Simulation summary

crystal; symmetry; method; heat of formation [eV per atom]; measured
Ag8AlRh7S16; C2/m; r2SCANh; -0.6; -
fluorite-type CoSi2; Fm-3m; r²SCAN; -0.4; formation enthalpy -98.7 kJ/mol (powder, 298 K, Knudsen effusion mass spectrometry)
ordered BaHf0.5Ti0.5O3; Fm-3m; r2SCAN+rVV10; -3.6; -
ordered ZrGe0.5Si1.5; C222_1; r²SCAN; -0.5; -
Ag3BaSb2; C2/m; r2SCAN+rVV10; -0.5; -
Cu16Cd8TiSn7Te32; I-42m; r2SCAN+rVV10; -0.3; -
GaZnCuS3; I-42d; HSE; -0.8; -
anorpiment (As2S3); -; r2SCAN+rVV10; -0.2; As2S3 (orpiment, P21/c): formation enthalpy -88.7 kJ/mol (single crystal, 298 K)